zincblende gallium phosphide
functional: r2SCAN+D4
vL: 6.35 km s⁻¹
shear wave velocity: 3.74 km s⁻¹
θD: 452 K
experiment: longitudinal speed of sound 6.32 km/s (298 K), transverse speed of sound 3.75 km/s, Debye temperature 450 K (zincblende, 0 K)

olivine LFP
functional: r2SCAN+U
spin moment at the Fe site: 3.46 μB
experiment: ordered moment 3.93 μB (olivine, single crystal, for Fe, 10 K, single-crystal neutron diffraction)